Computed values

* RbBrCl2 in R-3m, #166: HSE06 volume 32.2 Å³/atom
* AlAuMg in F-43m, #216: PET-OMAD-S (machine-learned potential) volume 19.7 Å³/atom
* LiI in P-3m1: r²SCAN+D3(BJ) volume 31.9 Å³/atom; vs observed: LiI (Fm-3m): volume 27.00 Å³/atom (diffraction)
* ordered In0.5Al0.5Au in P4/mmm, #123: r²SCAN+SOC volume 18.4 Å³/atom
* BiSrBS4 in C2/m, #12, (100)-plane biaxial strain: +2.4%: r²SCAN volume 24.5 Å³/atom
* chalcopyrite ZnSiP2: MACE-MPA-0+D3(BJ) (machine-learned potential) volume 19.0 Å³/atom
* InCuSe2 in P3m1, #156: PBEsol volume 24.0 Å³/atom; vs observed: InCuSe2 (I-42d): volume 24.29 Å³/atom (diffraction)
* 3R-NbSe2 in R3m, #160: LDA volume 20.7 Å³/atom; vs observed: volume 21.62 Å³/atom (diffraction)
* alpha-nitrogen (N), P = 3 GPa: HSE06+D3 volume 16.0 Å³/atom
* TlWOI2Br2 in C2/m, #12: LDA volume 26.1 Å³/atom
* cubic Mg2Si: r²SCAN volume 21.2 Å³/atom; vs observed: volume 21.22 Å³/atom (diffraction)
* CdZnHfSc in P4mm, #99: PBEsol volume 19.1 Å³/atom
* MoCo2Si3 in P-4m2, #115: PET-OMat-S (machine-learned potential) volume 13.6 Å³/atom
* ordered Sc0.5Al0.5N in C2/m, #12: LDA volume 11.1 Å³/atom
* Ga3BSb4 in P-4m2, #115: PBEsol volume 25.6 Å³/atom
* Nb5TaZr2O12 in P1, #1: HSE06 volume 13.9 Å³/atom
* In3GaPAs3 in Cm, #8: PET-OMat-S (machine-learned potential) volume 27.3 Å³/atom
* Bi2Ag2O2SSe in P4mm, #99: rVV10 volume 19.3 Å³/atom
* ordered CoGa0.5Al0.5 in P4/mmm, #123: HSE06 volume 11.3 Å³/atom
* AlIn4As3Sb2 in R3m, #160, (0001)-plane biaxial strain: -1.5%: MACE-MPA-0 (machine-learned potential) volume 30.3 Å³/atom
* LaSi2 in P6/mmm, #191: r²SCAN volume 21.7 Å³/atom
* ZnCuAu in P3m1, #156: vdW-DF-cx volume 14.2 Å³/atom
* GaPtNiCa2 in Cm, #8: r²SCAN volume 20.1 Å³/atom
* TiSi3C4 in Pmm2, #25, (001)-plane biaxial strain: +0.5%: MS1 volume 11.2 Å³/atom